Formula	Symmetry	Case	observed	Method	Remark	Cell volume per atom [Å^3/atom]
La4Co2ZnCd2	Pm	under biaxial strain of +1.5% in the (001) plane	-	GGA-PBEsol	-	24
Co3CuInBi	P3m1	-	-	r2SCAN meta-GGA	doubtful	15
Li2ZnSiO4	C2/m	-	-	r2SCAN meta-GGA	-	8
SrLa2SnO6	R3	+1% biaxial strain in the (0001) plane	-	GGA-PBEsol	-	16
InAlB2Sb4	I-42m	-	-	GGA-PBEsol	-	24
C5As4	R3c	-	-	optB88-vdW	-	23
In3Ga3AsN5	Pm	-	-	GFN1-xTB (tight binding)	-	17
LaSeF	P63/mmc	under biaxial strain of -1% in the (0001) plane	-	PET-OMat-S (machine-learned potential)	-	21
Sn5SSe4	C2/m	at 3 GPa	-	DFT-LDA	-	25
CsRbCa2Bi2	P4mm	-	-	GGA-PBEsol	-	43
GdIn2	P6/mmm	-	-	MACE-MPA-0 (machine-learned potential)	-	26
Ta7Cu6	R-3m	under biaxial strain of +1.5% in the (0001) plane	-	r2SCAN meta-GGA	-	15
KZnP	P-6m2	-	KZnP (P63/mmc): volume 24.48 Å³/atom (diffraction)	BEEF-vdW	-	26
Ge5Se7	C2/m	under uniaxial strain of +3% in the [100] direction	-	r2SCAN meta-GGA	-	25
InGa3P2Sb2	Cmm2	under uniaxial strain of -1.5% in the [100] direction	-	GGA-PBEsol	-	25
Ba3Sr5Ti8O24	P4/mmm	-	-	GGA-PBEsol	-	12
Ti2Nb4Ni9	C2/m	-	-	r2SCAN meta-GGA	-	13
TaCoIr	Cmmm	-	-	r2SCAN meta-GGA	-	14
K3TaSeTe3	R3m	under uniaxial strain of -0.5% in the [0001] direction	-	HSE06 hybrid DFT	-	39
La4PtSe3	Cmmm	under uniaxial strain of +0.5% in the [010] direction	-	GGA-PBEsol	-	27
V2AlC	R3m	-	-	PET-OMat-S (machine-learned potential)	-	12
Ti5SnGa2O2	Amm2	-	-	GGA-PBEsol	-	14
C8H10N14O4	P-1	under biaxial strain of -1% in the (001) plane	unstrained C8H10N14O4 (P-1): volume 9.96 Å³/atom (150 K, diffraction)	HSE06+D3	-	10
MgBe3Se4	P-43m	under biaxial strain of +3% in the (001) plane	-	GFN1-xTB (tight binding)	-	19
PdAgZnAl	F-43m	-	-	MACE-MPA-0 (machine-learned potential)	-	15
RhPt2Cu4Ni	I4/mmm	-1.5% biaxial strain in the (001) plane	-	r2SCAN+SOC	-	13
HfAuCuIn	F-43m	-	-	vdW-DF3-opt2	-	18
YC2	C2/m	-	YC2 (I4/mmm): volume 13.95 Å³/atom (diffraction)	SG4	-	13
Na2Zn2GeSn	P-6m2	-	-	DFT-LDA	-	19
BiSb3P4Te4	P1	-	-	MACE-MPA-0+D3(BJ) (machine-learned potential)	-	28
La2Cu2O5	Pbam	-	volume 12.44 Å³/atom (10 K, diffraction)	PET-MAD-S 1.6 (machine-learned potential)	-	12
Mn3CoPtNi5	Pm	-	-	GGA-PBEsol	-	12